Simulation summary

DFT (LDA) gives tetragonal GeBr4 (I-42m) (under 3 GPa) a calculated lowest direct bandgap of 2.567 eV.
RS-DDH gives Cs2AlGaC4O12 (P-1) (+2% uniaxial strain along [100]) a calculated lowest direct bandgap of 7.930 eV and a median optical transition energy of 16.88 eV.
HSE06+D3 gives rhombohedral Bi2Se3 (R-3m) (-1% [11-20] uniaxial strain) a calculated lowest direct bandgap of 0.934 eV, an E_strain of 0.630 meV atom⁻¹ and a uniaxial tensile stress (negative in compression) of -0.681 GPa. Experiment gives unstrained Bi2Se3 (rhombohedral alpha, R-3m) a band gap of 0.35 eV.
DFT-PBEsol gives orthorhombic ScCuHf2N4 (Cmcm) a calculated lowest direct bandgap of 0.501 eV.
sX-LDA predicts that a nanosheet of GeBiSbSe4 has a calculated lowest direct bandgap of 0.514 eV.
TASK predicts that monoclinic Ba2BiTaO6 (+1.5% [001] uniaxial strain) has a calculated lowest direct bandgap of 3.403 eV. Experiment gives Ba2BiTaO6 (R-3) a band gap of 3.2 eV (film, 40 nm, optical absorption).
PBEsol+D3 predicts that orthorhombic In2Te3 (Cmc2_1) ((001) plane strained biaxially by +1%) has a calculated lowest direct bandgap of 0.405 eV. Experiment gives unstrained In2Te3 (F-43m) a smallest direct gap of 1.14 eV (298 K).
DFT-HSE06 gives tetragonal Ag2InAsSe4 (I-4) a calculated lowest direct bandgap of 1.793 eV.